First-principles data

trigonal NbSnSSe3 (P3m1); PET-MAD-S 1.6 (machine-learned potential) (remark: doubtful: it includes the strain energy of another functional's geometry); formation enthalpy -0.55 eV atom⁻¹
monoclinic SnGeO4 (P2_1/c), biaxially strained by +0.5% in the (001) plane; PET-MAD-S 1.6 (machine-learned potential); volume 10.7 A^3/atom
tetragonal CaCu2Si2 (calcium copper silicide) (I4/mmm); PBE; volume 16.5 A^3/atom; vs experiment: volume = 16.32 Å³/atom (diffraction)
tetragonal gold(I) chloride (P4_2/ncm); PET-MAD-S 1.6+D3(BJ) (machine-learned potential); c44 4.25 GPa; Poisson's ratio (Hill) 0.375
hexagonal Ti4CdSnC2 (titanium cadmium tin carbide) (P-6m2), biaxially strained by +1.2% in the (0001) plane; LDA; calculated band gap Eg 0.00 eV
SnGe3Se4 (Pm), -3.6% uniaxial strain along [010]; GLLB-SC; directional harmonic mean hole mass ⟨1/mh*⟩⁻¹ 0.367 m_0
triclinic RbKCo2O4 (rubidium potassium cobalt oxide) (P-1); r2SCAN; maximum spin magnetic moment on a single atom 2.780 Bohr magnetons
zinc-blende InP (F-43m); PBE; volume 26.4 A^3/atom; vs experiment: volume = 25.41 Å³/atom (diffraction)
hexagonal Hf3Cu4Ge2 (hafnium copper germanide) (P-62m); LDA; formation enthalpy -0.50 eV atom⁻¹
In2GaSb3 (P3m1), +3% biaxial strain in the (0001) plane; r2SCAN (remark: doubtful); N(E) within ~0.2 eV of EF 0.030 states/eV per atom
Cs2CdZnO3 (Pc), +3% biaxial strain in the (100) plane, other dimensions held; SevenNet-l3i5+D3(BJ) (machine-learned potential); strain energy 13.89 meV/atom; average in-plane normal stress (+ tensile, − compressive) 3.555 GPa
rock-salt YAs (Fm-3m); PBEsol; volume 23.8 A^3/atom; vs experiment: volume = 24.21 Å³/atom (diffraction)